Calculated properties

| crystal | space group | system | theory | incompressibility [GPa] | experiment |
|---|---|---|---|---|---|
| Cr2AlSi3 | C2 | spin-restricted | r2SCAN | 195 | - |
| YBe2Si2 | I4/mmm | - | r2SCAN | 102 | - |
| PdF4 | Fdd2 | - | r2SCAN+rVV10 | 47 | - |
| Tl2Hg3Te4 | C2/c | - | r2SCAN+rVV10 | 25 | - |
| LiNbO3-type MgTiO3 | - | - | r2SCAN | 176 | MgTiO3 (R-3): bulk modulus 161 GPa (single crystal, high-pressure single-crystal X-ray diffraction) |
| Ti2BS | R-3m | - | r2SCAN | 155 | - |
| TaBO4 | I41/amd | - | r2SCAN | 299 | - |
| TlReO4 | P-1 | - | r2SCAN+rVV10 | 25 | TlReO4 (phase not stated): bulk modulus 26 GPa |
| Sm5Mg4N7S4 | P4/mmm | - | r2SCAN+rVV10 | 86 | - |
| NbSiO4 | I41/amd | - | PBE | 194 | - |
| CoFeSe4 | P2/m | - | r2SCAN | 109 | - |
| MoBeB | Cmcm | - | r2SCAN | 212 | - |
| Zr2N2S | P63/mmc | - | PBE | 160 | - |
| In2TeS | Pmn21 | - | r2SCAN+rVV10 | 28 | - |
| Ti2CuBe3 | R-3m | - | r2SCAN | 135 | - |
| W2CoIr4Ga | P4/mmm | - | r2SCAN | 291 | - |